tetragonal Cu2Mg (space group I4/mmm) / PBE / formation enthalpy: -0.06 eV per atom; vs experiment: Cu2Mg (Fd-3m): formation enthalpy -33.55 kJ/mol (calorimetry)
Li2AuPtCd4 (space group R3m) / PBE / computed band-gap energy: 0.00 eV
trigonal Ti2CaPAs (space group P3m1), at 4 GPa / LDA / near-Fermi-level density of states (DOS, window half-width ≈ 0.2 eV): 1.208 states/eV per atom
tetragonal WTeO6 (space group P4mm) / PBE (remark: doubtful: it includes the strain energy of another functional's geometry) / formation enthalpy: -1.42 eV per atom
trigonal Al3CuNi (space group P3m1) / PET-OMat-S (machine-learned potential) / lowest optical phonon frequency at Γ (imaginary shown as negative): 159.7 cm-1
HfCo6Ge6 (space group P6/mmm) / rev-vdW-DF2 / near-Fermi-level density of states (DOS, window half-width ≈ 0.4 eV): 0.686 states/eV per atom
Na3AuO (space group Pm-3m) / PBE / formation enthalpy: -0.82 eV per atom
trigonal Ga2NP (space group P3m1), -0.5% biaxial strain in the (0001) plane / PBEsol / lattice strain Δd/d_0 of the (0001) planes: 0.229 %
tetragonal NbP (space group I41md), +1.6% uniaxial strain along [110] / PBE / computed band-gap energy: 0.00 eV; vs experiment: unstrained NbP (non-centrosymmetric tetragonal, I41md): band gap 0 eV (metallic, no gap)
Pb4SSe3 (space group Pm), at 6 GPa / rev-vdW-DF2 / average volume per atom: 25.0 Å^3/atom
trigonal K2GeF6, -1.5% uniaxial strain along [0001] / LDA (remark: doubtful) / harmonic mean of the directional hole effective masses: 4.574 m0
tetragonal TaRuBa2O6 (space group P4/mmm) / LAK / magnetic moment: 0.10 μB per atom
TiSi3O8 (space group P2/m) / RPBE (remark: doubtful: it includes the strain energy of another functional's geometry) / formation enthalpy: -2.37 eV per atom
cubic Pb3Na (space group Pm-3m) / LDA / average volume per atom: 26.8 Å^3/atom; vs experiment: volume 28.93 Å³/atom (diffraction)
cubic CdHgMn2 (space group Fm-3m) / PBE / magnetic moment: 0.00 μB per atom
triclinic ScAgSTe (space group P1) / PBE / formation enthalpy: -0.88 eV per atom
hexagonal Fe6TaSi6 (space group P6/mmm) / PET-OMat-S (machine-learned potential) (remark: not the ground state) / lowest optical phonon frequency at Γ (imaginary shown as negative): 115.8 cm-1
tetragonal Hf2GeSiO8 (space group I-4m2), on the lattice of Hf2SnSiO8 / HSEsol / computed E_g (direct): 6.017 eV
tetragonal Zn4ThC4 (space group I4/m) / PBEsol (remark: without LO-TO splitting) / highest Γ-point phonon frequency: 558 cm-1
monoclinic MnKRb2O3 (space group C2/m) / PBE+U / average volume per atom: 20.4 Å^3/atom
hexagonal ZnGeN2 (space group P-6m2), on the lattice of ZnSiN2 / r2SCAN / D(E_F): 0.252 states/eV per atom
Na6PBi (space group P-6m2) / HSEsol / computed E_g (direct): 0.331 eV
monoclinic PtHfTe4 (space group P2/m) / rSCAN / computed band-gap energy: 0.00 eV
orthorhombic Pd2GeSi (space group Pmn21), +0.75% biaxial strain in the (001) plane / rSCAN / near-Fermi-level density of states (DOS, window half-width ≈ 0.2 eV): 0.232 states/eV per atom
antifluorite Cu2Te, at 9 GPa / revTPSS (remark: doubtful: the gap is so narrow that the bands may be crossed or inverted) / computed E_g (direct): 0.019 eV
trigonal NiPd2Mo2Si4 (space group P3m1) / PBEsol / mass per unit volume: 6.928 g/cm^3 / average nearest-neighbor distance: 2.388 Å / lattice constant a: 3.869 Å / unit-cell edge length c: 10.64 Å / average nearest-neighbor distance at the 8-coordinate Pd site: 2.515 Å
CdI2-type HfS2, -1% biaxial strain in the (0001) plane / PET-MAD-S 1.6+D3(BJ) (machine-learned potential) (remark: without LO-TO splitting) / highest Γ-point phonon frequency: 329 cm-1; vs experiment: unstrained HfS2 (1T, P-3m1): highest zone-centre phonon 340.2 cm⁻¹ (300 K, Raman scattering)
rhombohedral ZnMgTe2 (space group R3m) / PBE / average volume per atom: 32.0 Å^3/atom
B1 InN / PBEsol (remark: doubtful) / near-Fermi-level density of states (DOS, window half-width ≈ 0.2 eV): 0.020 states/eV per atom
TiMoSe4 (space group P-6m2), +2% uniaxial strain along [0001] / GFN1-xTB (tight binding) (remark: doubtful: it relaxed to a cell whose proportions differ from the given one's by over 8%) / near-Fermi-level density of states (DOS, window half-width ≈ 0.2 eV): 0.250 states/eV per atom / energy difference ΔE with respect to the unstrained lattice: 1.233 meV atom⁻¹ / uniaxial stress σ (positive in tension): 1.268 GPa
Cd4S2SeTe (space group Cm), -3% biaxial strain in the (001) plane / r2SCAN / computed E_g (direct): 0.751 eV
RbAlH4 (space group I-4m2) / PBEsol / average volume per atom: 16.5 Å^3/atom